First-principles data

Crystal; Symmetry; System; Theory; Remark; Result; observed
Ta-Ti-W-Mo compound TaTi2W2Mo; Amm2; -; PBEsol; -; ρ(300 K) 20.6 μΩ·cm; -
Li2Na2ZrS3Se; P1; -; PBEsol; doubtful: it relaxed to a cell whose proportions differ from the given one's by over 8%; m_e* 0.92 m_0; -
potassium lithium hafnium selenide K2Li2HfSe4; C2/m; -; HSE12; without LO-TO splitting; highest-frequency Γ mode without LO–TO splitting 429 cm^-1; -
Ag-Cu-Zn compound AgCuZn2; I-4m2; -; HSE06; doubtful: it includes the strain energy of another functional's geometry; formation energy per atom -0.05 eV/atom; -
hafnium zirconium platinum telluride HfZrPtTe6; P3m1; -; LDA; -; theoretical VBM–CBM gap 0.00 eV; -
ordered Ga0.6In0.4As0.8Sb0.2; Cm; -; PET-MAD-S 1.6 (machine-learned potential); without LO-TO splitting; highest-frequency Γ mode without LO–TO splitting 249 cm^-1; -
strontium calcium molybdenum oxide Sr2CaMoO6; C2/m; -; HISS; -; m_e* 1.00 m_0; -
Ti3TaNb2W3Al3; Imm2; +2% biaxial (001) strain at constant perpendicular cell length; PBEsol; -; "E_strained − E_unstrained 15.10 meV atom⁻¹; average of the two in-plane principal stresses (tension taken as positive) 7.223 GPa"; -
rhenium tin germanide Re3SnGe2; P6/mmm; -; HSE12s; -; mean atomic volume 17.8 Å³ per atom; -
strontium zinc oxide Sr2Zn3O5; Immm; -; PBEsol; -; "speed of sound (shear waves, polycrystal) 3.060 km/s; Debye temperature from elastic wave velocities 435.6 K"; -
Al3PAs2; P3m1; -; rSCAN; doubtful: it includes the strain energy of another functional's geometry; formation energy per atom -0.68 eV/atom; -
ordered Mg0.75Cd0.25S0.25Se0.25Te0.5; Cm; -; r²SCAN0+SOC; -; theoretical minimum direct band gap 3.169 eV; -
Ag2HgGeS4; I-42m; under biaxial strain of -1% in the (001) plane; mBEEF; -; mean atomic volume 23.2 Å³ per atom; -
LaYCN2O2; P3m1; at 20 GPa; r2SCAN; -; mean atomic volume 13.4 Å³ per atom; -
CaMg2NBi; P4/mmm; -; PET-OMAD-S (machine-learned potential); -; "G_Hill 54.26 GPa; polycrystalline Young's modulus (Hill) 129.6 GPa; frequency of the highest optical mode at Γ in the computed cell 438.8 cm^-1; Poisson's ratio from the Hill-averaged bulk and shear moduli 0.194; longitudinal sound velocity v_l (polycrystalline) 5.110 km/s; speed of sound (shear waves, polycrystal) 3.148 km/s"; -
ordered Hg0.5Cd0.5S0.5Se0.5; P6_3mc; -; AM05; -; formation energy per atom -0.36 eV/atom; -
W-Ta compound W3Ta; R-3m; -; SOGGA; -; formation energy per atom -0.09 eV/atom; -
HfPd5; Cmmm; -; HSE12s; -; theoretical VBM–CBM gap 0.00 eV; -
magnesium cadmium zinc oxide Mg4CdZnO6; P2/m; -; PBEsol; -; "directionally averaged hole effective mass (harmonic mean) 1.082 m_0; G_Hill 85.08 GPa; polycrystalline Young's modulus (Hill) 216.2 GPa; Poisson's ratio from the Hill-averaged bulk and shear moduli 0.271; longitudinal sound velocity v_l (polycrystalline) 7.280 km/s"; -
Al4PN3; Pm-3m; -; PBEsol; doubtful: the cell and its end members may not have kept one structure; mixing energy relative to AlN and AlP in the Fm-3m structure 552.9 meV atom⁻¹; -
Ta2NbCN2; Pm; +3% shear strain between [100] and [010]; PET-OMat-S (machine-learned potential); without LO-TO splitting; highest-frequency Γ mode without LO–TO splitting 710 cm^-1; -
GeHfO4; Cmmm; -; PBEsol; -; mean atomic volume 11.0 Å³ per atom; GeHfO4 (I41/a): volume 10.34 Å³/atom (diffraction)
Ca-Pd-Pt-Ga compound CaPdPtGa2; I-4m2; lattice fixed to that of CaPdCuGa2; optB88-vdW; -; near-Fermi-level density of states (DOS, window half-width ≈ 0.2 eV) 0.500 states/eV per atom; -
ordered W0.5Mo0.5O3; R3m; at 2 GPa; MACE-MPA-0 (machine-learned potential); -; mean atomic volume 14.4 Å³ per atom; -